Computed values

Compound; Symmetry; System; Theory; Remark; Result; lab value
Sr2HfTiO6; Pmm2; +3% biaxial strain in the (100) plane; DFT (PBEsol); -; "cell parameter a 3.934 Å; lattice constant b 8.171 Å; unit-cell edge length c 4.180 Å; theoretical density 6.150 g/cm³; mean NN distance 2.084 Å; shortest center-to-vertex distance in the Hf coordination polyhedron 1.990 Å"; -
cubic SrF2; Fm-3m; -; DFT (PBEsol); -; "cell parameter a 5.768 Å; theoretical density 4.349 g/cm³; mean NN distance 2.497 Å; shortest center-to-vertex distance in the F coordination polyhedron 2.497 Å; d_max from F to its first coordination shell 2.497 Å"; a = 5.8 Å (300 K), density = 4.2 g/cm³
WMoP2I2; P-6m2; at a pressure of 2 GPa; PBE+D3(BJ); -; "cell parameter a 3.299 Å; unit-cell edge length c 12.09 Å; theoretical density 8.680 g/cm³; mean NN distance 2.603 Å; shortest center-to-vertex distance in the Mo coordination polyhedron 2.421 Å; d_max from Mo to its first coordination shell 2.421 Å"; -
AlB2-type YB2; P6/mmm; +0.8% isotropic strain within the (0001) plane; DFT (PBE); -; "cell parameter a 3.319 Å; unit-cell edge length c 3.838 Å; theoretical density 5.014 g/cm³; mean NN distance 2.181 Å; shortest center-to-vertex distance in the Y coordination polyhedron 2.712 Å; d_max from Y to its first coordination shell 2.712 Å"; unstrained YB2 (AlB2 type, P6/mmm): a = 3.298 Å, density = 5.05 g/cm³ (calculated from the unit cell)
Ba2NbSnO6; P4/mmm; -0.75% biaxial strain in the (001) plane; DFT (PBE); -; "cell parameter a 4.170 Å; unit-cell edge length c 8.525 Å; theoretical density 6.522 g/cm³; mean NN distance 2.225 Å; shortest center-to-vertex distance in the Nb coordination polyhedron 1.972 Å; d_max from Nb to its first coordination shell 2.085 Å"; -
Sr2MnMoO6; Fm-3m; at a pressure of 4.5 GPa; DFT (PBE); doubtful; "cell parameter a 7.757 Å; theoretical density 6.006 g/cm³; mean NN distance 2.086 Å; mean Mn-site bond distance (CN = 6) 1.917 Å"; "Sr2MnMoO6 ((NH4)3FeF6 type, Fm-3m) at ambient pressure: density = 5.516 g/cm³ (X-ray density); Sr2MnMoO6 (rock-salt-ordered double perovskite, Fm-3m) at ambient pressure: a = 8.006 Å"
Zr6AlSb; C2/m; -; DFT (PBEsol); -; "cell parameter a 10.21 Å; lattice constant b 4.230 Å; unit-cell edge length c 8.619 Å; theoretical density 6.849 g/cm³; mean NN distance 2.999 Å; lattice parameter β (conventional cell) 114.9 degrees"; -
Y6ScInN8; C2/m; +1.5% [100] uniaxial strain; DFT (r2SCAN); -; "cell parameter a 22.57 Å; lattice constant b 3.406 Å; unit-cell edge length c 5.913 Å; theoretical density 5.910 g/cm³; mean NN distance 2.394 Å; shortest center-to-vertex distance in the Y coordination polyhedron 2.379 Å"; -
LiCd5O3F5; R3m; -1% isotropic strain within the (0001) plane; DFT (PBEsol); -; "cell parameter a 6.630 Å; unit-cell edge length c 16.29 Å; theoretical density 5.720 g/cm³; mean NN distance 2.137 Å; shortest center-to-vertex distance in the O coordination polyhedron 2.121 Å; d_max from O to its first coordination shell 2.232 Å"; -
Ca3PbSe; Pm-3m; at a pressure of 1 GPa; DFT (PBEsol); -; "cell parameter a 5.380 Å; theoretical density 4.333 g/cm³; mean NN distance 2.913 Å; mean Se-site bond distance (CN = 6) 2.690 Å"; -
Ti4CN3; Pmmm; -; DFT (PBEsol); -; "cell parameter a 2.989 Å; lattice constant b 4.218 Å; unit-cell edge length c 5.987 Å; theoretical density 5.401 g/cm³; mean NN distance 2.106 Å"; -
Sn8STe7; Pmmm; -3% isotropic strain within the (100) plane; DFT (PBEsol); -; "cell parameter a 4.484 Å; lattice constant b 8.498 Å; unit-cell edge length c 12.07 Å; theoretical density 6.768 g/cm³; mean NN distance 2.984 Å; shortest center-to-vertex distance in the Sn coordination polyhedron 2.853 Å"; -
WMo3S5Se3; Cm; -; PBE+D3(BJ); -; "cell parameter a 25.31 Å; lattice constant b 3.198 Å; unit-cell edge length c 5.535 Å; theoretical density 6.601 g/cm³; mean NN distance 2.432 Å; lattice parameter β (conventional cell) 102.6 degrees"; -
CaCd2As2; P-3m1; -; DFT (PBE); -; "cell parameter a 4.452 Å; unit-cell edge length c 7.228 Å; theoretical density 5.552 g/cm³; mean NN distance 2.807 Å; shortest center-to-vertex distance in the As coordination polyhedron 2.739 Å; d_max from As to its first coordination shell 3.081 Å"; a = 4.391, c = 7.184 Å, density = 5.74 g/cm³ (CaAl2Si2 type, X-ray density, X-ray diffraction)
CoCu3Al3; Imm2; +1.5% isotropic strain within the (100) plane; DFT (PBEsol); -; "cell parameter a 2.738 Å; lattice constant b 3.472 Å; unit-cell edge length c 18.48 Å; theoretical density 6.249 g/cm³; mean NN distance 2.493 Å; shortest center-to-vertex distance in the Co coordination polyhedron 2.418 Å"; -
VSnTe4; P-3m1; -; PBE+D3(BJ); -; "cell parameter a 3.880 Å; unit-cell edge length c 25.07 Å; theoretical density 6.909 g/cm³; mean NN distance 2.837 Å"; -
SnHf2SiO8; Immm; -; DFT (PBEsol); -; "cell parameter a 6.158 Å; lattice constant b 6.590 Å; unit-cell edge length c 6.592 Å; theoretical density 7.845 g/cm³; mean NN distance 1.907 Å"; -
AuAlS2; P4/mmm; -; rev-vdW-DF2; -; "cell parameter a 3.698 Å; unit-cell edge length c 5.116 Å; theoretical density 6.836 g/cm³; mean NN distance 2.558 Å; shortest center-to-vertex distance in the Au coordination polyhedron 2.558 Å; d_max from Au to its first coordination shell 2.615 Å"; -
GeBi4Te7; P-3m1; -; rVV10; -; "cell parameter a 4.459 Å; unit-cell edge length c 24.24 Å; theoretical density 7.170 g/cm³; mean NN distance 3.122 Å; shortest center-to-vertex distance in the Te coordination polyhedron 3.076 Å; d_max from Te to its first coordination shell 3.325 Å"; a = 4.353, c = 23.939 Å (300 K, powder XRD), density = 7.638 g/cm³ (trigonal, calculated from lattice parameters)
WSnSe4; Pmn21; at 4 GPa; rev-vdW-DF2; -; "cell parameter a 3.506 Å; lattice constant b 6.812 Å; unit-cell edge length c 11.27 Å; theoretical density 7.633 g/cm³; mean NN distance 2.541 Å; shortest center-to-vertex distance in the Sn coordination polyhedron 2.710 Å"; -
AgAl5Se8; F-43m; -; DFT (PBE); -; "cell parameter a 10.79 Å; theoretical density 4.618 g/cm³; mean NN distance 2.507 Å; shortest center-to-vertex distance in the Se coordination polyhedron 2.503 Å; d_max from Se to its first coordination shell 2.690 Å"; -
Hf2TiVO8; Cm; +3.6% biaxial strain in the (001) plane; DFT (PBEsol); -; "cell parameter a 13.22 Å; lattice constant b 3.992 Å; unit-cell edge length c 6.560 Å; theoretical density 5.878 g/cm³; mean NN distance 1.895 Å; shortest center-to-vertex distance in the V coordination polyhedron 1.667 Å"; -
Fe5Co6Pt2Ni; P4mm; -1.5% [110] uniaxial strain; DFT (PBEsol); -; "cell parameter a 2.779 Å; unit-cell edge length c 20.75 Å; theoretical density 11.21 g/cm³; mean NN distance 2.411 Å; shortest center-to-vertex distance in the Co coordination polyhedron 2.361 Å; d_max from Co to its first coordination shell 2.817 Å"; -
AuCu3-type ThSn3; -; -; DFT (r2SCAN); -; "cell parameter a 4.743 Å; theoretical density 9.156 g/cm³; mean NN distance 3.354 Å; shortest center-to-vertex distance in the Th coordination polyhedron 3.354 Å; d_max from Th to its first coordination shell 3.354 Å"; a = 4.718 Å (L12, 298 K, X-ray powder diffraction), density = 9.3 g/cm³ (L12, 298 K, X-ray powder diffraction)
κ-Hf9Mo4Fe; -; -; DFT (PBE); -; "cell parameter a 8.671 Å; unit-cell edge length c 8.418 Å"; -
AgP2SbSe6; C2; -; r2SCAN+D3(BJ); -; "cell parameter a 6.565 Å; lattice constant b 11.50 Å; unit-cell edge length c 7.114 Å; theoretical density 4.958 g/cm³; mean NN distance 2.318 Å; lattice parameter β (conventional cell) 107.4 degrees"; -
LiAlH4; P-43m; -; DFT (PBEsol); -; "cell parameter a 4.006 Å; theoretical density 0.980 g/cm³; mean NN distance 1.665 Å; shortest center-to-vertex distance in the Li coordination polyhedron 1.840 Å; d_max from Li to its first coordination shell 1.840 Å"; LiAlH4 (monoclinic, P21/c): density = 0.917 g/cm³
Hf3V2N5; R-3m; +1% biaxial strain in the (0001) plane; DFT (PBEsol); -; "cell parameter a 3.130 Å; unit-cell edge length c 36.56 Å; theoretical density 11.36 g/cm³; mean NN distance 2.160 Å; shortest center-to-vertex distance in the N coordination polyhedron 2.119 Å; d_max from N to its first coordination shell 2.254 Å"; -
HfZrCrN3; P3m1; +1.5% [1-100] uniaxial strain; DFT (PBEsol); -; "cell parameter a 3.184 Å; unit-cell edge length c 7.269 Å; theoretical density 9.552 g/cm³; mean NN distance 2.157 Å; shortest center-to-vertex distance in the Hf coordination polyhedron 2.189 Å; d_max from Hf to its first coordination shell 2.252 Å"; -
MnHg3OF6; P63mc; -; PBE+U; -; "cell parameter a 7.862 Å; unit-cell edge length c 6.025 Å"; -
CdZnSe2; P3m1; -; DFT (PBEsol); -; "cell parameter a 4.128 Å; unit-cell edge length c 6.838 Å; theoretical density 5.523 g/cm³; mean NN distance 2.493 Å; shortest center-to-vertex distance in the Cd coordination polyhedron 2.598 Å; d_max from Cd to its first coordination shell 2.627 Å"; -
Si4C; Imma; -; DFT (PBEsol); -; "cell parameter a 3.417 Å; lattice constant b 3.718 Å; unit-cell edge length c 25.66 Å; theoretical density 2.534 g/cm³; mean NN distance 2.156 Å"; -